Computed values

1. rhombohedral Li₂BiNbO₆ (R3): SevenNet-0 (machine-learned potential) compression modulus 82 GPa
2. tetragonal ordered ZnS₀.₅Te₀.₅ (P-4m2): PBE+D3 compression modulus 60 GPa
3. orthorhombic PtAgNiAl (Pmmm): EAM (force field) (remark: doubtful: it relaxed to a cell whose proportions differ from the given one's by over 8%) compression modulus 154 GPa
4. tetragonal K₂AgBiSb₂ (P-4m2): PET-MAD-S 1.6 (machine-learned potential) (remark: doubtful: it relaxed to a cell whose proportions differ from the given one's by over 8%) compression modulus 21 GPa
5. rhombohedral LiBiO₃ (R-3): DFT-PBE compression modulus 57 GPa
6. cubic InN (F-43m): rev-vdW-DF2 compression modulus 126 GPa; vs lab value: InN (wurtzite, P63mc): bulk modulus = 125 GPa (X-ray diffraction)
7. wurtzite AlSb, at 0.5 GPa: MACE-MPA-0 (machine-learned potential) compression modulus 54 GPa; vs lab value: AlSb (F-43m) at ambient pressure: bulk modulus = 58.2 GPa
8. trigonal ordered HfS₁.₅Se₀.₅ (P3m1): DFT (LDA) compression modulus 46 GPa
9. trigonal Ta₂NbCN₂ (P3m1): SevenNet-l3i5 (machine-learned potential) compression modulus 326 GPa
10. trigonal Ga₄TeSe₂S (P3m1): PET-OMat-S+D3(BJ) (machine-learned potential) compression modulus 30 GPa
11. orthorhombic Ti₂ZnSn (Pmmm): PET-OMat-S (machine-learned potential) compression modulus 103 GPa
12. rock-salt NaF (Fm-3m): DFT (LDA) compression modulus 62 GPa; vs lab value: bulk modulus = 49 GPa (cubic, polycrystal, 293 K)